Computed values

When Fe3PtSb12 in R-3 is calculated with DFT (PBE), the formation energy per atom is -0.13 eV/atom.
When ZrSb in P213 is calculated with PET-OMat-S (machine-learned potential), the bulk modulus B0 is 101 GPa.
When UCo4Pb in F-43m is calculated with DFT-LDA, the formation energy per atom is 0.02 eV/atom.
We ran DFT-LDA on Mo3ReS6Te2 in Cm and found that its density of electronic states g(E) within roughly 0.4 eV on either side of the Fermi level is 0.253 states/eV per atom.
We ran PET-OMat-S (machine-learned potential) on Sc3Te2Se2 in C2/m and found that its bulk modulus B0 is 49 GPa.
Experimentally, GaS (3-layer polytype, R-3m) has a band gap of 2.55 eV (film, room-temperature photoluminescence). When GaS in R-3m (at 2 GPa) is calculated with HSE06+D3, the calculated lowest direct bandgap is 2.685 eV and the directionally averaged hole effective mass (harmonic mean) is 0.409 m₀.
We ran hybrid DFT (HSE06) on YGe in P63/mmc (input structure: wurtzite (B4)) (remark: doubtful: it includes the strain energy of another functional's geometry) and found that its total energy with respect to the Cmcm structure is 660.1 meV atom⁻¹.
When Ni3AgCu2Al2 in Pmmm (in the Pt3AgCu2Al2 lattice) is calculated with DFT (r2SCAN), the mean distance to the closest neighbouring atom is 2.607 Å and the avg. NN distance at the Ni site (12 neighbors) is 2.693 Å.
When V5Pd in C2/m is calculated with DFT (r2SCAN), the atomic volume is 13.4 Å3/atom.
We ran DFT (r2SCAN) on BeZnSeTe in Pmm2 (-2% biaxial strain in the (010) plane) and found that its softest optical mode frequency at q = 0 (negative if unstable) is 84.83 cm-1, its one-third of the trace of the high-frequency dielectric tensor is 6.778 and its long-wavelength refractive index n∞ averaged over polarisation directions is 2.603.
When C11H12FIN4O3 in P1 (at 2 GPa) is calculated with rVV10 (remark: without LO-TO splitting), the highest phonon wavenumber at q = 0 (without LO–TO splitting) is 3533 cm-1.
When Ca2Mg3Cu2 in C2/m is calculated with AM05, the density of electronic states g(E) within roughly 0.2 eV on either side of the Fermi level is 0.483 states/eV per atom.
We ran DFT-LDA on Mg2ZnGeO4 in C2/m and found that its atomic volume is 10.2 Å3/atom.
When KU2Te6 in Immm ([001] axis strained uniaxially by +0.75%) is calculated with DFT-LDA, the net magnetization is 0.41 Bohr magnetons per atom.
We ran DFT-LDA on FeV2Si2 in P4/mbm and found that its power reflection coefficient at 589 nm is 47.50 %, its optical constant n at 589 nm is 2.944, its optical extinction coefficient at a wavelength of 589 nm is 2.622, its optical constant n at 193 nm is 2.540 and its optical extinction coefficient at a wavelength of 193 nm is 1.683.
When TaTi3Si2 in Fmm2 is calculated with DFT-LDA (remark: doubtful: it includes the strain energy of another functional's geometry), the formation energy per atom is -0.70 eV/atom.